DFT results

We ran DFT (r2SCAN) on a Ti_Ga center (site 1 of 4) in trigonal InGa4AlP6 (space group P3m1, no. 156) (1/12 substitution) and found that its total spin moment ms of the cell is 1 μ_B and its largest on-site spin moment is 0.747 μ_B.
When the (11-20) facet of WC-type NbN (thickness t = 8.8 Å) is calculated with PW91, the mean density of states in a window of roughly ±0.2 eV centred on EF is 0.530 states/eV per atom.
When the (10-10) surface of Fe2Si (space group P-3m1) (10.2 Å film) is calculated with DFT-PBE, the mean NN distance is 2.369 angstrom, the separation of the film's two opposite outermost atomic planes is 9.122 angstrom and the minimum distance between any two atoms is 2.346 angstrom.
When the (11-20) facet of trigonal TaVC (space group P3m1, no. 156) (thickness t = 7.5 Å) is calculated with DFT-PBE, the calculated bandgap energy is 0.0 eV.
We ran rev-vdW-DF2 on the (010) facet of orthorhombic Ta2O5 (space group Pmmn, no. 59) (thickness t = 13.0 Å) and found that its conduction band minimum below the vacuum level is 4.8 eV. Experiment gives Ta2O5 (phase not stated) an electron affinity of 3.3 eV.
When the (001) facet of monoclinic AlCu (space group C2/m, no. 12) (thickness t = 13.0 Å) is calculated with DFT-PBE, the mean NN distance is 2.495 angstrom, the separation of the film's two opposite outermost atomic planes is 11.22 angstrom and the minimum distance between any two atoms is 2.442 angstrom.
When the (111) surface of Ag3Pd (space group Pm-3m) (11.8 Å film) is calculated with DFT-PBE, the calculated bandgap energy is 0.0 eV.
We ran DFT-PBE on cubic KMnF3 and found that its B0 is 61 GPa. Experimentally, it has a bulk modulus of 64.9 GPa (adiabatic).
When a slab model of the (001) surface of Fe2Ni3 (parent-cubic {110} orientation, thickness of about 13 Å, with replacement of the outermost nickel by platinum) is calculated with AM05, the vacuum work function is 4.8 eV.
When the (010) facet of orthorhombic Si2N2O (space group Cmc21, no. 36) (thickness t = 8.2 Å) is calculated with DFT (LDA), the mean NN distance is 1.641 angstrom, the separation of the film's two opposite outermost atomic planes is 6.916 angstrom and the minimum distance between any two atoms is 1.603 angstrom.
When the (11-20) surface of Ga2AlP2As (space group P3m1) (5.9 Å film) is calculated with HSE06@PBE, the valence band maximum below the vacuum level is 5.8 eV.
When MnP-type NiSi is calculated with DFT-PBE, the unit-cell parameter a is 5.190 angstrom, the lattice parameter b is 3.359 angstrom, the lattice parameter c is 5.625 angstrom, the mass density is 5.878 g cm⁻³, the mean NN distance is 2.289 angstrom and the minimum distance between any two atoms is 2.289 angstrom. In the lab, it shows a = 5.18, b = 3.34, c = 5.62 Å (diffraction, on the paper's own axes) and a density of 5.99 g/cm³.